{"compound": "tetragonal CuAl3As2Se2", "space_group": "P-4m2", "method": "r²SCAN", "lattice constant a [Å]": 3.974, "lattice constant c [Å]": 11.26, "density [g/cm³]": 4.221, "mean distance to the nearest neighbour [Å]": 2.431}
{"compound": "tetragonal HfZrTaCu", "space_group": "I4/mmm", "method": "r2SCAN+SOC", "formation energy [eV per atom]": 0.1}
{"compound": "orthorhombic HfZr2Ti3Nb3Ga3", "space_group": "Cmm2", "method": "r²SCAN", "formation energy [eV per atom]": -0.3}
{"compound": "cubic Rb2LiLuF6", "space_group": "Fm-3m", "method": "HSE", "calculated band gap [eV]": 9.1}
{"compound": "cubic CuNiCo4", "space_group": "F-43m", "method": "MACE-MPA-0 (machine-learned potential)", "remark": "without LO-TO splitting", "highest zone-center phonon [cm⁻¹]": 401}
{"compound": "TaTi2Mo5", "space_group": "I4/mmm", "method": "v2-sregTM", "density of states within about 0.2 eV of the Fermi level [states/eV per atom]": 1.103}
{"compound": "rhombohedral HAlS2", "space_group": "R3m", "method": "r²SCAN", "calculated smallest direct gap [eV]": 3.940}
{"compound": "TaNb2Ag6In3", "space_group": "Cmmm", "method": "r2SCAN+D3(BJ)+SOC", "formation energy [eV per atom]": 0.2}
{"compound": "Li3Ag2AuAt6", "space_group": "P31m", "method": "HSE", "formation energy [eV per atom]": -0.9}
{"compound": "orthorhombic MgZn2S3", "space_group": "Immm", "method": "r2SCAN+SOC", "remark": "doubtful: it includes the strain energy of another functional's geometry", "formation energy [eV per atom]": -1.0}
{"compound": "cubic TiW3", "space_group": "Fm-3m", "method": "EAM (force field)", "volume [Å³ per atom]": 16}
{"compound": "monoclinic Y2Cu2Sn", "space_group": "P2/m", "method": "r²SCAN", "density of states within about 0.4 eV of the Fermi level [states/eV per atom]": 0.615}
{"compound": "trigonal W2TiMoSe8", "space_group": "P3m1", "method": "rVV10", "shear modulus (Hill average) [GPa]": 27.49, "Young's modulus (Hill average) [GPa]": 69.28, "elastic constant C11 [GPa]": 152.9, "elastic constant C12 [GPa]": 42.07, "elastic constant C13 [GPa]": 13.74, "elastic constant C33 [GPa]": 54.01}
{"compound": "L11 PtCu", "system": "P = 9 GPa", "method": "MACE-MPA-0 (machine-learned potential)", "volume [Å³ per atom]": 13}
{"compound": "ZrMoZn4", "space_group": "F-43m", "method": "rMS-RPBEl", "volume [Å³ per atom]": 15}
{"compound": "rhombohedral cadmium(II) selenide (CdSe)", "space_group": "R-3m", "method": "BEEF-vdW", "remark": "doubtful: it relaxed to a cell whose proportions differ from the given one's by over 8%; without LO-TO splitting", "highest zone-center phonon [cm⁻¹]": 188}
{"compound": "monoclinic SrMoF6", "space_group": "C2/m", "system": "+1.5% biaxial strain parallel to (100), zero out-of-plane strain", "method": "HSE", "remark": "doubtful", "calculated band gap [eV]": 2.2}
{"compound": "orthorhombic Zn3Cd2In2S8", "space_group": "F222", "method": "GGA-PBEsol", "formation energy [eV per atom]": -0.7}
{"compound": "monoclinic AlBN2", "space_group": "Cm", "method": "r2SCAN+rVV10", "remark": "without LO-TO splitting", "highest zone-center phonon [cm⁻¹]": 1136}
{"compound": "geikielite (MgTiO3)", "space_group": "R-3", "method": "MACE-MPA-0 (machine-learned potential)", "volume [Å³ per atom]": 11, "experiment": "volume 10.26 Å³/atom (diffraction)"}
{"compound": "trigonal Ge2Si", "space_group": "P-3m1", "system": "-1.5% (0001) biaxial strain", "method": "PET-MAD-S 1.6 (machine-learned potential)", "volume [Å³ per atom]": 21}
{"compound": "trigonal Hf2ZrSe4Te2", "space_group": "P3m1", "system": "P = 3 GPa", "method": "r2SCAN+rVV10", "density of states within about 0.2 eV of the Fermi level [states/eV per atom]": 0.179}
{"compound": "tetragonal Ga4NAs2Sb", "space_group": "I-42m", "system": "P = 0.5 GPa", "method": "PET-OMAD-S+D3(BJ) (machine-learned potential)", "volume [Å³ per atom]": 20}
{"compound": "monoclinic lanthanum disulphide (LaS2)", "space_group": "C2/m", "system": "lattice parameters set to LaSe2 values", "method": "r²SCAN", "lowest optical phonon at the zone centre (negative if imaginary) [cm⁻¹]": 55.18, "mean electronic relative permittivity": 5.851, "long-wavelength refractive index (mean over directions)": 2.419}